Computed values

| Compound | Space group | System | expt. | Functional | Volume [Å^3/atom] |
|---|---|---|---|---|---|
| monoclinic Ca3CdF4Cl4 | Pm, #6 | - | - | r²SCAN+D3(BJ) | 19.9 |
| RuCo3Al4 | P4/mmm | - | - | r2SCAN | 11.8 |
| tetragonal VTiSi | I4/mmm, #139 | - | - | HSE03 | 14.2 |
| monoclinic Na2AcYS4 | P2/m, #10 | external pressure of 6 GPa | - | MS-PBEl | 22.7 |
| tetragonal TaPd2 | I4/mmm, #139 | - | TaPd2 (Immm): volume = 15.36 Å³/atom (diffraction) | r²SCAN+D3(BJ)-ATM | 15.7 |
| HfRhCo4 | F-43m | - | - | HSE06 | 13.3 |
| monoclinic ordered YSi0.75Ge0.25 | Cm, #8 | - | - | r2SCAN | 22.0 |
| cubic MgTiAuPd | F-43m, #216 | - | - | PBEsol | 16.1 |
| tetragonal Ba2As | I4/mmm, #139 | +1.5% isotropic strain within the (100) plane | unstrained Ba2As (I4/mmm): volume = 38.07 Å³/atom (diffraction) | PBEsol | 36.5 |
| orthorhombic BaSrPd2Si2Ge4 | Amm2, #38 | - | - | r2SCAN | 20.5 |
| Ti2Co2Al | Immm | - | - | PBEsol | 13.4 |
| ScInAlN3 | P3m1 | - | - | PET-OMAD-S (machine-learned potential) | 10.7 |
| β-lead dioxide | P4_2/mnm, #136 | ε_[100] = +0.75%, uniaxial | unstrained PbO2 (P42/mnm): volume = 13.88 Å³/atom (diffraction) | MACE-MPA-0 (machine-learned potential) | 14.9 |
| rhombohedral BaBi2Te4 | R-3m, #166 | - | - | rVV10 | 38.3 |
| tetragonal MgAg2SiSe4 | I-42m, #121 | ε_[001] = +3%, uniaxial | - | r2SCAN | 25.3 |
| cubic Na3Sb | Fm-3m | - | Na3Sb (P63/mmc): volume = 29.48 Å³/atom (diffraction) | LDA | 24.4 |
| monoclinic PbGe3 | C2/m, #12 | - | - | r2SCAN | 27.2 |
| rhombohedral KMg2Cd2P3 | R-3m, #166 | - | - | r2SCAN | 23.8 |
| rhombohedral Hf3W2 | R-3m, #166 | - | - | vdW-DF3-opt2 | 18.9 |
| BaLaAu4 | Cmmm | - | - | r²SCAN+D3(BJ)-ATM | 26.1 |
| Rh4As4SeS3 | Cm | - | - | PBEsol | 16.8 |
| rhombohedral CsClF6 | R-3, #148 | - | - | PET-MAD-S 1.6 (machine-learned potential) | 16.9 |
| tetragonal ordered In0.5Al0.5Sb | P-4m2, #115 | +1.6% isotropic strain within the (001) plane | - | r2SCAN | 32.7 |
| HfTaPtSe6 | P3m1 | - | - | r²SCAN+rVV10 | 23.2 |